DFT results

Task: estimate the r²SCAN result for Ru<sub>2</sub>CaSrO<sub>6</sub> in Pmc2<sub>1</sub>.
Answer: volume per atom 11.8 Å³ per atom

Q: What does HSE give for NaCN (sodium cyanide) in Imm2?
A: The volume per atom is 16.4 Å³ per atom.

Q: What does r²SCAN give for Sr2Lu6O11 in C2/m?
A: The volume per atom is 14.2 Å³ per atom.

Q: What does r²SCAN give for BiSrSb in P2<sub>1</sub>/m?
A: The volume per atom is 33.5 Å³ per atom.

Task: estimate the r²SCAN result for Nb<sub>3</sub>Zr<sub>2</sub>N<sub>6</sub> in Cm.
Answer: volume per atom 11.9 Å³ per atom

As measured, Dy4Ba3O9 (R3) has a volume of 17.13 Å³/atom (diffraction).
Task: estimate the r²SCAN result for Dy<sub>4</sub>Ba<sub>3</sub>O<sub>9</sub> in R32.
Answer: volume per atom 17.0 Å³ per atom

Q: What does r²SCAN give for Co<sub>3</sub>Fe<sub>3</sub>La<sub>2</sub>Ge<sub>2</sub> in P-4m2?
A: The volume per atom is 17.0 Å³ per atom.

Q: What does r²SCAN+U+rVV10 give for K3FeCl5 in C2/c?
A: The volume per atom is 25.2 Å³ per atom.

Task: estimate the r²SCAN result for SrZnOS (strontium zinc oxysulfide) in P6<sub>3</sub>mc.
Answer: volume per atom 19.2 Å³ per atom

Q: What does r²SCAN give for Cu<sub>2</sub>PtIr<sub>3</sub>Zr<sub>2</sub> in Cmmm?
A: The volume per atom is 15.2 Å³ per atom.

Experiment gives Bi2Mg2Ba (P-3m1) a volume of 33.63 Å³/atom (diffraction).
Task: estimate the HSEsol result for Bi<sub>2</sub>Mg<sub>2</sub>Ba in P-3m1.
Answer: volume per atom 33.2 Å³ per atom

Task: estimate the r²SCAN result for SnAg<sub>2</sub>BaTe<sub>4</sub> in I222.
Answer: volume per atom 34.9 Å³ per atom

Task: estimate the r²SCAN result for SnBiNaS<sub>4</sub> in P4<sub>1</sub>22.
Answer: volume per atom 25.9 Å³ per atom

Q: What does r²SCAN give for Be<sub>2</sub>PF in R-3m?
A: The volume per atom is 13.0 Å³ per atom.

In the lab, BiAuBa (P63/mmc) shows a volume of 31.84 Å³/atom (diffraction).
Q: What does HSE give for BiAuBa in P6<sub>3</sub>/mmc?
A: The volume per atom is 33.0 Å³ per atom.

Measurements on NiY (Pnma) find a volume of 20.34 Å³/atom (diffraction).
Task: estimate the r²SCAN result for NiY in Pm-3m.
Answer: volume per atom 19.1 Å³ per atom

Task: estimate the r²SCAN+rVV10 result for NiBe<sub>2</sub>O<sub>4</sub> in R-3m.
Answer: volume per atom 8.5 Å³ per atom

As measured, AlYbB4 (Pbam) has a volume of 9.93 Å³/atom (298 K, diffraction).
Task: estimate the r²SCAN result for β-AlYbB<sub>4</sub>.
Answer: volume per atom 9.9 Å³ per atom

As measured, C2H6OSe (P-1) has a volume of 10.06 Å³/atom (173 K, diffraction).
Q: What does r²SCAN+D4 give for C<sub>2</sub>H<sub>6</sub>OSe in P-1?
A: The volume per atom is 9.6 Å³ per atom.

Task: estimate the r²SCAN result for Be<sub>14</sub>Ni<sub>3</sub>Hf<sub>2</sub> in R-3m.
Answer: volume per atom 9.8 Å³ per atom

Experimentally, Na2S (Fm-3m) has a volume of 23.39 Å³/atom (diffraction).
Task: estimate the r²SCAN+rVV10 result for Na<sub>2</sub>S (sodium sulfide) in P6<sub>3</sub>/mmc.
Answer: volume per atom 19.8 Å³ per atom

Task: estimate the r²SCAN+U result for RuFeSbO<sub>6</sub> in P4<sub>2</sub>nm.
Answer: volume per atom 10.9 Å³ per atom

Task: estimate the r²SCAN+rVV10 result for DyBS<sub>3</sub> in R-3.
Answer: volume per atom 21.3 Å³ per atom

Q: What does r²SCANh give for NaTlO2 in R-3m?
A: The volume per atom is 13.3 Å³ per atom.